First-principles data

Y₄Rh₃Pt in P4/mmm | r²SCAN | lattice constant a: 4.840 Å | lattice constant c: 6.912 Å
K₂HgSiTe₄ in I-42m, Ga at the Hg position, site fraction 1/4 | r²SCAN | lattice constant a: 8.618 Å | lattice constant c: 7.170 Å | mean distance from the doped site to its 4 nearest neighbours: 2.706 Å | change in volume per atom: -1.377 %
Ti2CoCu3Al2 in Pm, In substituting for Al (5-fold site), 12.5% In | r²SCAN | lattice constant a: 5.681 Å | lattice constant b: 3.268 Å | lattice constant c: 5.860 Å | mean distance from the doped site to its 5 nearest neighbours: 2.650 Å | change in volume per atom: 1.650 %
CsNaPH in P3m1, Mg at the Na position, site fraction 1/9 | r²SCAN | lattice constant a: 5.041 Å | lattice constant c: 5.000 Å | mean distance from the doped site to its 6 nearest neighbours: 2.996 Å | change in volume per atom: -0.181 %
LiBa₄Ta₃O₁₂ in Im-3m | r²SCAN | lattice constant a: 8.217 Å
Cs2NaVCl6 in Fm-3m | r²SCAN | lattice constant a: 10.34 Å; vs experiment: a = 10.35 Å
Pd₆Ge₂Sb in P31m, Pb at the Sb position, site fraction 1/6 | r²SCAN | lattice constant a: 7.042 Å | lattice constant c: 3.346 Å | mean distance from the doped site to its 9 nearest neighbours: 2.742 Å | change in volume per atom: 0.461 %
Ti₆C₅ in C2/m | r²SCAN | lattice constant a: 5.318 Å | lattice constant b: 9.181 Å | lattice constant c: 5.312 Å | density: 4.721 g/cm³ | mean distance to the nearest neighbour: 2.082 Å | β of the conventional cell: 109.6 °
Sb₂SnSe₅ in P1 | r2SCAN+D3(BJ) | lattice constant a: 6.544 Å | lattice constant b: 6.847 Å | lattice constant c: 7.012 Å
Ti₃Fe₂Al in P4/mmm | r²SCAN | lattice constant a: 2.938 Å | lattice constant c: 9.584 Å | density: 5.665 g/cm³ | mean distance to the nearest neighbour: 2.584 Å | shortest distance between two atoms: 2.543 Å
WMo in P4/nmm | r²SCAN | lattice constant a: 4.469 Å | lattice constant c: 6.318 Å
AuGa in Pnma, Si at the Ga position, doped with 25% silicon | r²SCAN | lattice constant a: 6.373 Å | lattice constant b: 3.559 Å | lattice constant c: 6.245 Å | mean distance from the doped site to its 8 nearest neighbours: 2.740 Å | change in volume per atom: -0.190 %